Simulation summary

Formula  Symmetry  Method  Remark  Mean atomic volume [Å³/atom]  experiment
HfNi4Ga3  P4/mmm  TM  -  12.7  -
rock-salt InSe  Fm-3m  GGA-PBEsol  -  24.5  -
silver(II) trifluoromethanesulfonate  P-1  r2SCAN+D3(BJ)  -  13.5  volume = 13.86 Å³/atom (293 K, diffraction)
UCu2Si2  P4/nmm  PET-OMat-S (machine-learned potential)  -  15.8  UCu2Si2 (I4/mmm): volume = 15.75 Å³/atom (diffraction)
ordered Mg0.25Hg0.25Cd0.5S  Cm  MACE-MPA-0 (machine-learned potential)  -  25.7  -
Pd6AgBi intermetallic  P4/mmm  r²SCAN  -  16.3  -
NaFeGe2O6 pyroxene  -  r2SCAN+rVV10  not the ground state  11.6  -
KAgF3  Pnma  PET-MAD-S 1.6 (machine-learned potential)  -  15.9  volume = 16.09 Å³/atom (293 K, diffraction)
BeSeO  P2_13  HSE  -  11.3  -
MgAgCl3  R-3  HSE  -  22.8  -
Sn2GeTeSe3  Cm  HSE  -  27.2  -
Pb5Se4Te  I4/mmm  r²SCAN  -  30.6  -
ordered Ta0.5Nb0.5Mo5  C2/m  PET-MAD-S 1.6 (machine-learned potential)  -  16.0  -
InAlO3 (indium aluminum oxide)  Pnma  GGA-PBEsol  -  9.8  -
Ti2MnIn intermetallic  P4/mmm  GGA-PBEsol  -  15.6  -
YScS3 (yttrium scandium sulfide)  Cmcm  optPBE-vdW  -  20.9  -
KTlCl2 (potassium thallium chloride)  R3m  HSE  -  33.2  -
SrAs  P-6m2  PET-OMat-S (machine-learned potential)  -  31.7  -
Sr2SO5  C2  LAK  -  15.7  -
ordered In0.2Al0.8As0.4Sb0.6  Cm  LDA  -  26.8  -
ordered Rb0.2K0.8F  C2/m  GGA-PBEsol  -  19.4  -
La4SnPbO10 (lanthanum tin lead oxide)  P2/m  r²SCAN  -  13.9  -
CSi3  P-4m2  GGA-PBEsol  -  14.6  -
ordered Ir2Si0.5Ge0.5  Pmn2_1  MACE-MPA-0 (machine-learned potential)  -  14.0  -